Computed values

SnS, doped with 10^18.8 cm⁻³ Na, grown at 275 °C with anion share 1 by VASP (PBEsol with hybrid band edges) (remark: in holes, at the solubility limit) → common logarithm of the doping limit per cubic centimetre 19.61
orthorhombic PtNb(110) slab (Cmcm) by DFT (PBE) → surface formation energy 2.03 J/m²
4H polytype of SiC containing 10^20.7 Al dopant atoms/cm³ after 2200 °C growth in a 10^−1 bar hydrogen ambient with anion share 1 followed by annealing at 1200 °C by VASP (PBEsol with hybrid band edges) (remark: hydrogen from H2 or its compound with the anion, whichever gives it the lower chemical potential; in holes, at the solubility limit) → common logarithm of the doping limit per cubic centimetre 18.02
Tl3AsO4 (P63) by DFT (r2SCAN) → calculated electronic band gap 2.88 eV
rhombohedral Cs3I2 (R-3m) by vdW-DF3-opt2 → volume 66.8 Å³ per atom
monoclinic PbAsF9 (C2/c) by DFT (r2SCAN) → formation energy from the elements -2.12 eV/atom
monoclinic AlSrSiN3 (Cc) by DFT (r2SCAN) → volume 12.2 Å³ per atom
threefold F beside Y in HfO2, 2 nm on 1.4 nm of SiO2 with a dipole of +0.2 V by HSE06 trap levels in multiphonon rate equations with Poisson's equation → log10 of the threshold voltage shift in mV -0.720
CuI (P-43m) by r²SCAN+rVV10 → volume 25.9 Å³ per atom [measured: CuI (F-43m): volume = 29.08 Å³/atom (diffraction)]
monoclinic ZrHfSb2 (P21) by DFT (r2SCAN) → density 9.49 g/cc, energy relative to competing phases 11 meV/atom, crystal binding energy relative to isolated atoms 4.99 eV/atom, electronic DOS g(E_F) 0.41 per eV per atom
20 nm P-doped Si layer (1×10²¹ cm⁻³) on a substrate doped with B (1×10¹⁸ cm⁻³) after annealing at 1250 °C for 0.1 s by our DFT code (PBEsol) → sheet resistivity 113 Ω/sq, activated dopant concentration at the surface 42.6 10¹⁹ cm⁻³
tetragonal HfOSe (P4/nmm) by r²SCAN+rVV10 → density 10.39 g/cc, energy relative to competing phases 78 meV/atom, crystal binding energy relative to isolated atoms 6.73 eV/atom
Zn6S5 (I-4m2) by mBJ → calculated TB-mBJ bandgap 2.23 eV
trigonal Hf2RbN3(0001) slab (P-3m1) by r²SCAN+rVV10 → E_vac − E_F 1.82 eV
monoclinic Nd2MgTiO6 (neodymium magnesium titanate) (P21/c), (100) surface by DFT (r2SCAN) → surface formation energy 1.48 J/m²
cubic Pa3As(111) slab (Pm-3m) by DFT (PBE) → E_vac − E_F 3.29 eV